{"compound": "orthorhombic Ge2SSe", "space_group": "Amm2", "method": "r2SCAN+rVV10", "ΔHf [eV per atom]": -0.20}
{"compound": "In2AlN3", "space_group": "P3m1", "method": "DFT-PBE", "calculated smallest direct gap [eV]": 0.354}
{"compound": "monoclinic InGaN2", "space_group": "Cm", "system": "ε_[001] = -1.5%, uniaxial", "method": "DFT-PBEsol", "unit cell dimension a [Å]": 5.844, "b [Å]": 10.11, "c [Å]": 5.348, "mass density [g/cm^3]": 6.701, "⟨dNN⟩ [Å]": 1.990, "shortest N–neighbor distance in the first coordination shell [Å]": 1.925}
{"compound": "α-LiAlO2", "space_group": "R-3m", "system": "-0.5% uniaxial strain along [0001]", "method": "DFT-PBEsol", "average volume per atom [Å³ per atom]": 8.0, "experiment": "unstrained LiAlO2 (P41212): volume 10.43 Å³/atom (345 K, diffraction)"}
{"compound": "monoclinic HgCoF5", "space_group": "P2_1/c", "method": "PBE+U", "largest local magnetic moment (spin contribution) [μB]": 3.230}
{"compound": "orthorhombic ZrHf3O8", "space_group": "C222", "method": "PET-OMat-S+D3(BJ) (machine-learned potential)", "average volume per atom [Å³ per atom]": 14.1}
{"compound": "TlAlNP", "space_group": "R3m", "method": "PET-OMAD-S (machine-learned potential)", "average volume per atom [Å³ per atom]": 17.1}
{"compound": "ω-Ti", "method": "DFT-r2SCAN", "average volume per atom [Å³ per atom]": 17.0, "experiment": "Ti (P63/mmc): volume 17.66 Å³/atom (diffraction)"}
{"compound": "hexagonal W3MoS8", "space_group": "P-6m2", "system": "+3% (0001) biaxial strain", "method": "PET-OMAD-S+D3(BJ) (machine-learned potential)", "strain energy Es [meV atom⁻¹]": 27.77, "average in-plane normal stress (+ tensile, − compressive) [GPa]": 8.576}
{"compound": "orthorhombic MgW", "space_group": "Cmmm", "system": "-3% (010) biaxial strain, out-of-plane dimension fixed", "method": "WC", "density of states within about 0.2 eV of the Fermi energy [states/eV per atom]": 0.528}
{"compound": "monoclinic Hg3ZnSe2TeS", "space_group": "Pm", "system": "-2% (001) biaxial strain", "method": "AM05", "calculated electronic band gap [eV]": 0.00}
{"compound": "monoclinic ScIn2GaN4", "space_group": "Cm", "system": "at 5 gigapascals", "method": "DFT-PBEsol", "remark": "doubtful", "direction-averaged hole mass mh (harmonic mean) [m0]": 1.214}
{"compound": "monoclinic MnFe5", "space_group": "P2/m", "method": "DFT-PBEsol", "density of states within about 0.2 eV of the Fermi energy [states/eV per atom]": 1.039, "electron spin polarization in an energy window around EF [%]": 45.01, "largest local magnetic moment (spin contribution) [μB]": 2.202}
{"compound": "trigonal HfCrN2", "space_group": "P-3m1", "method": "DFT-PBEsol", "magnetic moment [μB/atom]": 0.59}
{"compound": "tetragonal BaSrTi2O6", "space_group": "P4/mmm", "method": "DFT-PBEsol", "effective mass of electrons [m0]": 0.56}
{"compound": "trigonal TiSi3O8", "space_group": "P-3m1", "system": "P3m1-type order, 20% pairs of dissimilar atoms", "method": "DFT-PBEsol", "mass density [g/cm^3]": 1.940, "⟨dNN⟩ [Å]": 1.647, "unit cell dimension a [Å]": 5.325, "c [Å]": 18.13}
{"compound": "monoclinic GeSiO4", "space_group": "P2_1", "system": "at 8 gigapascals", "method": "DFT-r2SCAN", "maximum distance from Si to its first-shell neighbors [Å]": 1.621, "volumetric strain [%]": -18.73}
{"compound": "zincblende HgSe", "space_group": "F-43m", "system": "at 0.5 gigapascals", "method": "PET-MAD-S 1.6 (machine-learned potential)", "remark": "without LO-TO splitting", "ω_max(Γ) [cm⁻¹]": 115, "experiment": "HgSe (F-43m) at ambient pressure: highest zone-centre phonon 132 cm⁻¹ (far-infrared reflectivity)"}
{"compound": "orthorhombic Ge2NF", "space_group": "Aem2", "method": "DFT-PBEsol", "effective mass of electrons [m0]": 0.28}
{"compound": "orthorhombic Ba2SrTi3O9", "space_group": "Amm2", "method": "DFT-PBE", "remark": "doubtful: it includes the strain energy of another functional's geometry", "ΔHf [eV per atom]": -3.09}
{"compound": "tetragonal Mg2Co3Ni3C2", "space_group": "P-4m2", "method": "RPBE", "average volume per atom [Å³ per atom]": 11.2}
{"compound": "Mn4O5", "space_group": "Cmcm", "method": "DFT-HSE06", "remark": "not the ground state", "largest local magnetic moment (spin contribution) [μB]": 4.199}
{"compound": "CdSnSi2O7", "space_group": "C2", "system": "+1.5% biaxial strain in the (001) plane", "method": "DFT-PBEsol", "direction-averaged hole mass mh (harmonic mean) [m0]": 2.086}
{"compound": "tetragonal CuH2", "space_group": "P4_2/mnm", "method": "PET-MAD-S 1.6 (machine-learned potential)", "Voigt–Reuss–Hill shear modulus [GPa]": 31.27, "Young's modulus E in the Hill approximation [GPa]": 84.67, "elastic stiffness coefficient c11 [GPa]": 116.5, "elastic stiffness coefficient c12 [GPa]": 53.36, "elastic stiffness coefficient c13 [GPa]": 89.25, "elastic stiffness coefficient c33 [GPa]": 277.5}
{"compound": "cubic Na2NiF6", "space_group": "Fm-3m", "method": "PET-OMat-S (machine-learned potential)", "remark": "without LO-TO splitting", "ω_max(Γ) [cm⁻¹]": 635}
{"compound": "GaAs", "system": "[110]–[001] shear strain: +4.5%", "method": "DFT-PBE", "calculated smallest direct gap [eV]": 0.314, "experiment": "unstrained GaAs (zincblende, F-43m): band gap 1.43 eV"}
{"compound": "ilmenite-type ZnGeO3", "space_group": "R-3", "method": "rigid-ion Morse (force field)", "B0 [GPa]": 192}
{"compound": "tetragonal Pb2NbTiO6", "space_group": "P4/mmm", "method": "DFT-PBEsol", "density of states within about 0.2 eV of the Fermi energy [states/eV per atom]": 0.231}
{"compound": "tetragonal Co3PtNiSi5", "space_group": "P4mm", "method": "DFT-r2SCAN", "density of states within about 0.2 eV of the Fermi energy [states/eV per atom]": 0.285, "electron spin polarization in an energy window around EF [%]": -20.00, "largest local magnetic moment (spin contribution) [μB]": 0.960}
{"compound": "rhombohedral IrNi2Cu2", "space_group": "R-3m", "method": "DFT-r2SCAN", "remark": "doubtful: it includes the strain energy of another functional's geometry", "ΔHf [eV per atom]": 0.06}
{"compound": "rhombohedral SrZnSeTe", "space_group": "R3m", "system": "lattice fixed to that of CdZnSeTe", "method": "DFT-PBEsol", "⟨dNN⟩ [Å]": 2.718, "average nearest-neighbor distance at the 6-coordinate Sr site [Å]": 3.001}
{"compound": "trigonal Y2InN3", "space_group": "P-3m1", "method": "PBE+D3(BJ)-ATM", "average volume per atom [Å³ per atom]": 13.9}